Simulation summary

* YSc2InN4 (C2/m), (010) surface, 8.2 Å film: DFT (PBEsol) CBM depth below vacuum 2.86 eV
* trigonal CdHgSe$_2$ (11$\bar{2}$0) (P3m1), 8.8 Å thick film: PBE+D4 CBM depth below vacuum 4.44 eV
* trigonal AlGaAs$_2$ (11$\bar{2}$0) (P3m1), 4.0 Å thick film: WC CBM depth below vacuum 3.61 eV
* hexagonal SiSn (10$\bar{1}$0) (P6$_3$mc), H-terminated 11.0 Å slab: HSE06@PBE CBM depth below vacuum 3.40 eV
* monoclinic ZnCdBr$_4$ (C2/m), two-dimensional (2D) nanosheet, 2-layer-thick film: HSE06@PBE CBM depth below vacuum 3.61 eV
* orthorhombic Cs$_2$O (001) (Pnnm), 10.5 Å thick film: DFT (PBEsol) CBM depth below vacuum 1.31 eV [measured: Cs2O (R-3m): electron affinity 0.6 eV]
* monoclinic Sc$_2$GeHfO$_7$ (010) (Cm), 4.4 Å thick film: r2SCAN+rVV10 CBM depth below vacuum 2.18 eV
* rhombohedral ZnSiSe$_3$ (11$\bar{2}$0) (R3c), 9.7 Å thick film: DFT (PBE) (remark: doubtful: the cells may differ in a second way, such as a distortion that only some of them made, so their differences needn't come from the stated change) CBM depth below vacuum 3.97 eV
* tetradymite-type Bi$_2$SeTe$_2$ (R$\bar{3}$m), two-dimensional (2D) nanosheet, 3-layer-thick film: PBE+D3(BJ) CBM depth below vacuum 4.66 eV
* GaAlP2 (P3m1), (11-20) surface, 7.8 Å film: HSE06@PBE CBM depth below vacuum 3.65 eV
* VBiC$_2$, two-dimensional (2D) nanosheet: DFT (PBEsol) (remark: doubtful) CBM depth below vacuum 5.19 eV
* cubic diamond (C), (111) face, H-terminated 14.4 Å slab: MS2 CBM depth below vacuum 0.62 eV
* hexagonal LaCl$_3$ (0001), 10.8 Å thick film: DFT (PBEsol) CBM depth below vacuum 2.95 eV
* rhombohedral InKS$_2$ (11$\bar{2}$0) (R$\bar{3}$m), 5.8 Å thick film: DFT (LDA) CBM depth below vacuum 3.16 eV
* monoclinic Zn$_2$Mg$_3$O$_5$ (100) (C2/m), 8.7 Å thick film: DFT (PBEsol) CBM depth below vacuum 4.07 eV
* cubic ZnS (110), 9.5 Å thick film: r2SCAN+rVV10 CBM depth below vacuum 3.39 eV [measured: electron affinity 3.8 eV ((110) face, photoemission ionisation energy minus band gap)]
* rhombohedral PbBr$_2$ (R$\bar{3}$m), two-dimensional (2D) nanosheet, 3-layer-thick film: hybrid DFT (HSE06) CBM depth below vacuum 4.08 eV
* orthorhombic Si$_2$N$_2$O (010) (Cmc2$_1$), 8.3 Å thick film: DFT (PBEsol) CBM depth below vacuum 3.67 eV
* monoclinic Bi$_4$Se$_3$Te$_3$ (P2/m), two-dimensional (2D) nanosheet, 1L nanosheet: hybrid DFT (HSE06) CBM depth below vacuum 4.53 eV
* rock-salt ScN (Fm-3m), (110) surface, 9.5 Å film: DFT (PBEsol) CBM depth below vacuum 3.05 eV
* Mo3WS8, sheet: optB86b-vdW CBM depth below vacuum 4.37 eV
* Na2SeO4 (Fddd), (010) surface, 12.9 Å film: vdW-DF-cx CBM depth below vacuum 3.56 eV
* ilmenite TiNiO$_3$ (0001), 13.8 Å thick film: DFT (PBE) CBM depth below vacuum 6.79 eV
* trigonal Al$_3$PAs$_2$ (11$\bar{2}$0) (P3m1), 4.0 Å thick film: PBE+D3 CBM depth below vacuum 3.72 eV
* monoclinic PtHfS$_4$ (P2/m), two-dimensional (2D) nanosheet, 3-layer-thick film: optB86b-vdW (remark: doubtful: the cells may differ in a second way, such as a distortion that only some of them made, so their differences needn't come from the stated change) CBM depth below vacuum 5.32 eV
* trigonal ZnCdSe$_2$ (11$\bar{2}$0) (P3m1), 4.1 Å thick film: vdW-DF2 CBM depth below vacuum 4.14 eV
* monoclinic AlGaO$_3$ (100) (C2/m), 11.7 Å thick film: DFT (LDA) CBM depth below vacuum 4.06 eV
* SrCdGeTe4, (100) film, about 13 Å thick (on the ordered crystal's own axes), with S for the outermost Te: DFT (LDA) CBM depth below vacuum 4.85 eV
* zinc-blende AlP (F-43m), (110) surface, 5.8 Å film: PBE+D3 CBM depth below vacuum 5.00 eV
* delafossite LaCuO2 (R-3m), (11-20) surface, 3.9 Å film: hybrid DFT (HSE06) CBM depth below vacuum 1.42 eV
* wolframite NbInO$_4$ (001), 7.7 Å thick film: HSE03 CBM depth below vacuum 3.65 eV
* rhombohedral LiNaCl$_2$ (11$\bar{2}$0) (R$\bar{3}$m), 9.4 Å thick film: HSE06@PBE CBM depth below vacuum 1.45 eV